First-principles data

Crystal	Space group	System	Functional	Remark	Result	experimental value
Ca2MgN6C6O6	R-3	-	DFT (PBEsol)	-	direction-averaged optical dielectric constant 3.550; mean long-wavelength refractive index 1.884; birefringence Δn (n_e − n_o) -0.337	-
BaCu₂O₂	I4₁/amd	applied [100]–[001] shear of +1.5%	HSE06 hybrid DFT	-	lowest zone-center optical phonon frequency (negative if imaginary) 59.38 cm-1	-
Ba₃NP	P6₃/mmc	-	DFT (PBEsol)	-	lowest zone-center optical phonon frequency (negative if imaginary) -35.73 cm-1	-
MgCdO₂	R3m	-	r2SCAN meta-GGA	doubtful	direction-averaged optical dielectric constant 3.992; mean long-wavelength refractive index 1.998	-
Ti₆AlGaC₂	Fm3̄m	-	BEEF-vdW	-	DOS within ~0.4 eV of E_F 0.706 states/eV per atom; highest phonon frequency at q = 0 for the cell used in the calculation 689.2 cm-1; mixing enthalpy with respect to Pm3̄m Ti₃AlC and Pm3̄m Ti₃GaC 0.333 meV atom⁻¹	-
HgBe₄S₅	I4̄m2	uniaxial strain ∥ [110]: -3%	r2SCAN meta-GGA	-	V/N 16.2 Å3/atom	-
LaLuSi₂O₇	C2	-	r2SCAN meta-GGA	-	average of the 6 shortest interatomic distances from the La site 2.444 angstrom	-
In₄Bi₃SbS₄	P1	-	r²SCAN+rVV10	-	V/N 29.8 Å3/atom	-
HfZrHg₂	P4mm	-	DFT (PBEsol)	-	DOS within ~0.2 eV of E_F 0.887 states/eV per atom; Fermi velocity averaged over the Fermi surface 3.647 10⁵ m/s	-
3R-LaCuO₂	-	-	SevenNet-l3i5 (machine-learned potential)	-	V/N 18.3 Å3/atom	volume 18.10 Å³/atom (diffraction)
Sc2Zr3N4	P-3m1	-	r²SCAN+rVV10	-	formation energy -1.94 eV/atom	-
MoAl	P6₃/mmc	at the lattice parameters of TaAl	HSE06 hybrid DFT	-	DOS within ~0.2 eV of E_F 0.480 states/eV per atom; Fermi velocity averaged over the Fermi surface 7.837 10⁵ m/s	-
RbSnP	P3m1	-	DFT (PBEsol)	-	lowest zone-center optical phonon frequency (negative if imaginary) 70.56 cm-1	-
Ba₂NiPt₂	P3̄m1	-	r2SCAN meta-GGA	-	formation energy -0.49 eV/atom	-
TaSi₄C₅	P3m1	-	DFT (PBEsol)	-	DOS within ~0.2 eV of E_F 0.285 states/eV per atom	-
monoclinic arsenic triselenide	-	(010)-plane biaxial strain: +1.5%	rVV10	-	V/N 27.2 Å3/atom	unstrained As2Se3 (P21/c): volume 25.93 Å³/atom (diffraction)
In₄HgSeTe₂	P2/m	at 2 GPa	r2SCAN meta-GGA	-	length of lattice vector a 7.158 angstrom; unit cell dimension b 4.261 angstrom; c 7.530 angstrom; mass density 7.603 g/cm3; ⟨d_NN⟩ 2.943 angstrom; smallest first-neighbour distance of selenium 2.887 angstrom	-
NaErO2	I41/amd	-	SevenNet-l3i5 (machine-learned potential)	-	K_0 103 GPa	-
beta-cristobalite silica	I4̄2d	-	HSE06 hybrid DFT	-	length of lattice vector a 5.035 angstrom; c 7.336 angstrom; mass density 2.146 g/cm3; ⟨d_NN⟩ 1.609 angstrom	a = 5.07, c = 7.17 Å (β-cristobalite); SiO2 (amorphous, fused quartz fiber): density 2.2 g/cm³
Pt₂Au₃	R3̄m	under biaxial strain of +2% in the (0001) plane, other dimensions fixed	DFT-LDA	-	DOS within ~0.2 eV of E_F 0.502 states/eV per atom	-
Sc₂InGa₃N₆	P3̄m1	-	DFT (PBEsol)	-	static dielectric constant κ 45.0	-
HfNb	Fd3̄m	-	MACE-MPA-0 (machine-learned potential)	without LO-TO splitting	highest phonon wavenumber at q = 0 (without LO–TO splitting) 132 cm-1	-
AlBiS₂	P2/c	-	DFT-LDA	-	DOS within ~0.2 eV of E_F 0.125 states/eV per atom	-
Al₆PAs₅	P4̄m2	at 2 GPa	DFT (PBEsol)	without LO-TO splitting	highest phonon wavenumber at q = 0 (without LO–TO splitting) 439 cm-1	-
CsZn2BO3Cl2	R32	-1% biaxial strain in the (0001) plane	SevenNet-0 (machine-learned potential)	-	elastic strain energy 1.238 meV atom⁻¹; ⟨σ_∥⟩ (tension positive) -0.823 GPa	-
Al₂BPAs₂	P3m1	-	HLE16	-	orientationally averaged effective hole mass (harmonic average) 0.283 m₀	-
CrAu₄	C2/m	under biaxial strain of +4.5% in the (001) plane, other dimensions fixed	PBEsol+SOC	-	DOS within ~0.4 eV of E_F 0.506 states/eV per atom; largest local magnetic moment (spin contribution) 3.560 μ_B; maximum magnitude of the site-projected orbital moment 0.030 μ_B	unstrained CrAu4 (Au4X structure, I4/m): ordered moment 3.2 μB (for Cr, literature magnetic measurement)
HfMoNiSi₂	I4̄m2	-	HSE06 hybrid DFT	-	computed bandgap 0.00 eV	-
CaGeTe₂	P4/mmm	-	HSE06 hybrid DFT	-	mass density 5.142 g/cm3; ⟨d_NN⟩ 3.094 angstrom; length of lattice vector a 4.375 angstrom; c 6.207 angstrom; average of the 6 shortest interatomic distances from the Ge site 3.097 angstrom	-
Y₄Te₃SeS₃	C2	-	PET-OMAD-S+D3(BJ) (machine-learned potential)	-	V/N 26.1 Å3/atom	-
ZnScSe₂	P4/mmm	-	HSE06 hybrid DFT	-	computed bandgap 0.00 eV	-
MoSSe	P3m1	-	GFN1-xTB (tight binding)	doubtful: it relaxed to a cell whose proportions differ from the given one's by over 8%	computed bandgap 0.59 eV	MoSSe (P3m1): optical gap 1.68 eV (film, 1 layer, photoluminescence)